Mg2GeSiO6 (space group Cc, No. 9), +2.4% biaxial strain in the (010) plane
functional: SevenNet-0 (machine-learned potential)
energy relative to the unstrained cell: 7.796 meV/atom
mean in-plane stress, positive in tension: 4.630 GPa

TaRuIrCo (space group Pmmm, No. 47), -1.6% uniaxial strain along [100]
functional: PET-OMat-S (machine-learned potential)
volume: 14.0 Å³ per atom

iron phosphorus trisulfide (space group C2/m, No. 12)
functional: vdW-DF-C09
remark: not the ground state
largest spin moment on one atom: 3.057 μB
observed: ordered moment 4.52 μB (monoclinic layered, single crystal, for Fe, 2 K, single-crystal neutron diffraction)

PbSnS2 (space group R-3m)
functional: PET-MAD-S 1.6 (machine-learned potential)
volume: 25.8 Å³ per atom

InGa4YN6 (space group P3m1), -1% biaxial strain in the (0001) plane
functional: PET-OMat-S (machine-learned potential)
energy relative to the unstrained cell: 2.343 meV/atom
mean in-plane stress, positive in tension: -2.825 GPa

tin dioxide (space group P3_121, No. 152)
functional: HSEsol
theoretical band gap: 3.33 eV
observed: SnO2 (rutile, P42/mnm): band gap 3.7 eV

In2GeSiO7 (space group C2/m, No. 12), C2/m order with 0% unlike pairs
functional: DFT-PBE
energy relative to the Cm order: 2.099 meV/atom

WPtS2Se2 (space group P-3m1, No. 164)
functional: DFT-PBE
theoretical band gap: 0.00 eV

Tb3Cr3Ag (space group Pnma, No. 62)
functional: DFT-PBE
volume: 21.8 Å³ per atom

YbNiSb half-Heusler
functional: DFT-PBEsol
lattice constant a: 6.261 Å
density: 9.565 g/cm³
mean distance to the nearest neighbour: 2.711 Å
shortest distance from Ni to its first shell of neighbours: 2.711 Å
longest distance from Ni to its first shell of neighbours: 2.711 Å
observed: a = 6.238 Å (diffraction)

SmCo2C2 (space group Fddd, No. 70)
functional: DFT-PBE
volume: 11.6 Å³ per atom

hexagonal lanthanum oxide, -3% biaxial strain in the (0001) plane
functional: DFT (LDA)
hole mass (harmonic mean over directions): 1.252 m_e